Calculated properties

With HSE06+D3(BJ), we obtain for Janus SnSSe [P3m1] a calculated minimum direct band gap of 2.080 eV. Calculations on orthorhombic Mg2Sb3AsO12 [Cmm2] with MACE-MPA-0 (machine-learned potential) yield a mean atomic volume of 11.1 Å^3/atom. Calculations on CuPt-type AlInP2 (-4.5% (0001) biaxial strain, out-of-plane dimension fixed) with DFT (PBE) yield a low-frequency dielectric constant of 11.3. With PBE+U, we obtain for IrNiO4 [Cmmm] a net magnetization of 0.26 μB/atom. With MACE-MPA-0 (machine-learned potential), we obtain for tetragonal tungsten molybdenum oxide WMoO4 [P-42_1m] (remark: doubtful: it relaxed to a cell whose proportions differ from the given one's by over 8%; without LO-TO splitting) a maximum zone-center phonon frequency (no LO-TO splitting) of 654 cm^-1. With GW (G0W0 from PBEsol), we obtain for rhombohedral K2ClI [R-3m] a calculated band gap of 6.24 eV. Calculations on rhombohedral TaLi2AsO6 [R-3] with DFT (PBEsol) yield a formation energy per atom of -2.17 eV per atom. With DFT (PBE), we obtain for tetragonal lanthanum bismuth aluminum oxide LaBiAl2O6 [P4/mmm] a C33 of 320.1 GPa and a C44 of 141.6 GPa. Calculations on rhombohedral beryllium zinc sulfide BeZnS2 [R3m] (+1% isotropic strain within the (0001) plane) with AM05 yield an electron effective mass m* of 0.38 mₑ. Calculations on orthorhombic gold tin antimonide AuSn8Sb [C222] with DFT (PBEsol) yield a formation energy per atom of -0.02 eV per atom. With PET-OMat-S (machine-learned potential), we obtain for rhombohedral intermetallic CoPtNi2 [R3m] (remark: without LO-TO splitting) a maximum zone-center phonon frequency (no LO-TO splitting) of 276 cm^-1. With DFT-LDA, we obtain for tetragonal Mg4P2Se [P4/mmm] (remark: doubtful: the cell is unstable against strain in DFT) a C11 of 126.7 GPa, a C12 of 20.75 GPa, a C13 of 26.46 GPa, a C33 of 149.6 GPa and a C44 of 30.97 GPa. Calculations on CsSnClI2 [Pmmm] with DFT (PBEsol) yield a calculated band gap of 1.50 eV. Measurements on MoMgSr2O6 (P-1) find a volume of 12.27 Å³/atom (diffraction). Calculations on tetragonal MoMgSr2O6 with PET-OMat-S (machine-learned potential) yield a mean atomic volume of 12.7 Å^3/atom. With DFT (PBE), we obtain for monoclinic AlYSi2O7 [C2] an average Al-site bond length (6 nearest neighbors) of 1.958 Å. As measured, SiC (3-layer polytype, F-43m) at ambient pressure has a highest zone-centre phonon of 795 cm⁻¹ (Raman). With Tersoff (force field), we obtain for 4H-SiC (under 2.5 GPa pressure) (remark: without LO-TO splitting) a maximum zone-center phonon frequency (no LO-TO splitting) of 987 cm^-1. Calculations on tetragonal AlSiGeNbO8 [I-4m2] with DFT (PBE) yield an orientationally averaged effective hole mass (harmonic average) of 2.250 mₑ. With HSEsol, we obtain for trigonal Pt3S4Se2 [P-3m1] a calculated minimum direct band gap of 1.151 eV. Calculations on MgTe [Fm-3m] with DFT (r2SCAN) yield a G_VRH of 33.98 GPa, an E_Hill of 83.12 GPa, a Poisson's ratio (Hill) of 0.223, a longitudinal wave velocity of the polycrystalline aggregate of 4.461 km/s, a vt (polycrystal) of 2.663 km/s and a θD^el of 295.0 K. With DFT (r2SCAN), we obtain for rhombohedral CuCNTe [R3m] an electron effective mass m* of 0.65 mₑ. With DFT (PBEsol), we obtain for orthorhombic barium strontium hafnium oxide BaSrHf2O6 [Cmmm] (uniaxial strain ∥ [100]: -0.75%) an energy relative to the unstrained structure of 0.758 meV/atom and a σ_uniaxial (tensile > 0) of -2.135 GPa. With MACE-MPA-0 (machine-learned potential), we obtain for trigonal magnesium cadmium zinc oxide MgCdZn2O4 [P3m1] a C44 of 26.65 GPa. Experiment gives MgGeO3 (Pbca) an optical gap of 5.68 eV (polycrystal, 295 K, diffuse reflectance). Calculations on monoclinic MgGeO3 [C2/c] with optB88-vdW yield a calculated minimum direct band gap of 2.878 eV. With PBE+D3, we obtain for tetragonal In2AsSb [P-4m2] a frequency of the lowest Γ-point optical mode (negative values denote imaginary frequencies) of 32.43 cm^-1. Calculations on rhombohedral intermetallic RhPd [R-3m] (+1.5% isotropic strain within the (0001) plane) with DFT (PBEsol) yield a strain perpendicular to the (0001) plane of -1.080 %. Calculations on tetragonal Mg3F2Br4 [I4/mmm] (+2.4% isotropic strain within the (001) plane) with RPBE yield an orientationally averaged effective hole mass (harmonic average) of 1.637 mₑ, an energy relative to the unstrained structure of 4.104 meV/atom and a ⟨σ∥⟩ (tension positive) of 1.012 GPa. With DFT (r2SCAN), we obtain for tetragonal intermetallic CrWCuGa [P4mm] (under 12 GPa pressure) a density of states within about 0.4 eV of the Fermi energy of 0.562 states/eV per atom and a maximum site-projected spin moment of 2.705 Bohr magnetons. Calculations on LiAgTa2O6 [R3] with MACE-MPA-0 (machine-learned potential) yield a C44 of 57.70 GPa, a Poisson's ratio (Hill) of 0.258, a longitudinal wave velocity of the polycrystalline aggregate of 4.990 km/s, a vt (polycrystal) of 2.848 km/s and a θD^el of 412.6 K. With GFN1-xTB (tight binding), we obtain for trigonal indium gallium aluminum nitride In4GaAlN6 [P3m1] an incompressibility of 83 GPa. With DFT-LDA, we obtain for orthorhombic BaCl2 [Pnma] a θD^el of 214.6 K. With PET-MAD-S 1.6 (machine-learned potential), we obtain for rhombohedral zinc indium aluminum oxide Zn2InAl3O8 [R-3m] a mean atomic volume of 10.2 Å^3/atom. With DFT-LDA, we obtain for tetragonal GeO2 [I-4m2] an orientationally averaged effective hole mass (harmonic average) of 4.243 mₑ.